Simulation summary

When NiAu2Zn [Fm-3m, #225] is calculated with optB88-vdW (remark: without LO-TO splitting), the highest zone-center phonon frequency is 185 cm⁻¹.
We ran r2SCAN on Nb3CrMo4 [P4/mmm, #123] (in the unit cell of Nb3TiMo4) and found that its calculated band gap is 0.0 eV.
We ran QSGW on KGeH3 (germylpotassium) [R3m, #160] and found that its calculated smallest direct gap is 3.781 eV.
We ran HSE06 on SrCa2Ga2As4 [C2/m, #12] and found that its calculated band gap is 0.5 eV.
We ran rVV10 on MoBr6 [R-3, #148] (at 8 gigapascals) (remark: without LO-TO splitting) and found that its highest zone-center phonon frequency is 246 cm⁻¹.
We ran PBEsol on Hf3ScN [Cmcm, #63] and found that its volume is 18 Å³ per atom.
When Ta3W2V [P4/mmm, #123] is calculated with vdW-DF3-opt1, the volume is 16 Å³ per atom.
In experiments on CdS (F-43m), the highest zone-centre phonon is 246 cm⁻¹ (film, 4.1 nm, 100 K, in situ resonant Raman). We ran r2SCAN on zinc blende cadmium monosulfide [F-43m, #216] (remark: without LO-TO splitting) and found that its highest zone-center phonon frequency is 230 cm⁻¹.
When CsBiS2 (β, CsSbS2 type, P21/c) is measured, the band gap is 1.43 eV. We ran LDA on CsBiS2 [R3m, #160] and found that its calculated smallest direct gap is 1.414 eV.
We ran r2SCAN on TiAuGa [F-43m, #216] and found that its bulk modulus is 132 GPa.
We ran HSE06 on Ti3Mo2 [R-3m, #166] and found that its calculated band gap is 0.0 eV.
We ran HSE06+BSE on AlInNb2O8 [P2, #3] and found that its binding energy of the lowest direct exciton is 0.751 eV, its energy of the lowest bright exciton is 4.355 eV and its refractive index at 589 nm with excitons is 2.297.
We ran r²SCAN+rVV10 on ZrCoGe [P4/nmm] and found that its volume is 15 Å³ per atom.
We ran PBEsol on ordered Ge0.5Si2.5N4 [F-43m, #216] (at 6 gigapascals) and found that its volume is 8 Å³ per atom.
We ran MACE-MPA-0 (machine-learned potential) on Cr4N [Cmmm, #65] (at 5 gigapascals) (remark: without LO-TO splitting) and found that its highest zone-center phonon frequency is 635 cm⁻¹.
When NaLi2P [R3m] is calculated with PBEsol, the shear modulus (Hill average) is 19.05 GPa, the Young's modulus (Hill average) is 45.92 GPa, the elastic constant C11 is 86.63 GPa, the elastic constant C12 is 16.76 GPa and the elastic constant C13 is 2.17 GPa.